Computed values

According to PBE+D3(BJ), MoSeTe (P-6m2) has a calculated maximum bandgap in the neighbourhood of the Fermi energy of 0.598 eV and a calculated E_LUMO − E_HOMO of 0.598 eV.
At the HSE06@PBE level, a neutral O vacancy (site 2 of 4) in TaNbO5 (Cm) (28-atom cell) shows a calculated maximum bandgap in the neighbourhood of the Fermi energy of 2.971 eV.
According to HSE06+D3(BJ), AuBr (Fddd) (under +2% of biaxial strain in the (110) plane) has a calculated maximum bandgap in the neighbourhood of the Fermi energy of 3.128 eV and a calculated E_LUMO − E_HOMO of 3.128 eV.
According to PBEsol, S substituting for F in SrHF (I-4m2) (under +0.75% of biaxial strain in the (001) plane, 1 in 8) has a calculated maximum bandgap in the neighbourhood of the Fermi energy of 3.479 eV and a calculated E_LUMO − E_HOMO of 0.000 eV.
According to PBE, a Hf atom occupying a Fe lattice site (Hf_Fe) in a sheet of iron trichloride (1 in 8) (remark: doubtful: the moment doesn't fit the electron count, so bands are partly filled on this k-mesh) has a calculated maximum bandgap in the neighbourhood of the Fermi energy of 0.700 eV and a calculated E_LUMO − E_HOMO of 0.000 eV.
At the LDA level, neutral H at an interstitial site (H_i) in ordered Hf0.8Ti0.2S2 (P-1) (30-atom cell) shows a calculated maximum bandgap in the neighbourhood of the Fermi energy of 0.415 eV and a calculated E_LUMO − E_HOMO of 0.000 eV.
According to PBE+D3(BJ), a Sn atom occupying an Al lattice site (Sn_Al) (site 2 of 2) in AlGa2N3 (P3m1) (25% Sn) has a calculated maximum bandgap in the neighbourhood of the Fermi energy of 0.613 eV and a calculated E_LUMO − E_HOMO of 0.000 eV. When AlGa2N3 (alloy, P63mc) is measured, the band gap is 4.09 eV (film, photoluminescence peak).
According to HSE06, gamma-trisilicon tetranitride (Fd-3m) has a calculated maximum bandgap in the neighbourhood of the Fermi energy of 4.678 eV and a calculated E_LUMO − E_HOMO of 4.678 eV. Experimentally, it has a band gap of 4.8 eV (c (cubic)).
At the HSEsol level, a neutral Ca interstitial (Ca_i) in CaKCO3F (P-6m2) (28-atom cell) shows a calculated maximum bandgap in the neighbourhood of the Fermi energy of 2.997 eV and a calculated E_LUMO − E_HOMO of 2.563 eV.
According to LDA, a P atom occupying a Si lattice site (P_Si) (site 1 of 3) in 6H-carborundum (16.7% P) (remark: doubtful) has a calculated maximum bandgap in the neighbourhood of the Fermi energy of 1.028 eV. Measurements on undoped SiC (6H, P63mc) find a band gap of 3.0 eV (300 K).
According to LDA, a neutral O vacancy defect (Vac_O) (site 2 of 4) in ordered Ge0.25Si0.75O2 (Pmmm) (36-atom cell) has a calculated maximum bandgap in the neighbourhood of the Fermi energy of 2.658 eV and a calculated E_LUMO − E_HOMO of 2.658 eV.
According to HSE06+D3(BJ), neutral O at an interstitial site (O_i) in aluminium nitride (I4/mmm) (under -2% of biaxial strain in the (001) plane, 32-atom cell) has a calculated maximum bandgap in the neighbourhood of the Fermi energy of 5.806 eV and a calculated E_LUMO − E_HOMO of 5.806 eV. Experimentally, undoped AlN (phase not stated) has a band gap of 6.2 eV (extrapolated to 0 K, Varshni fit).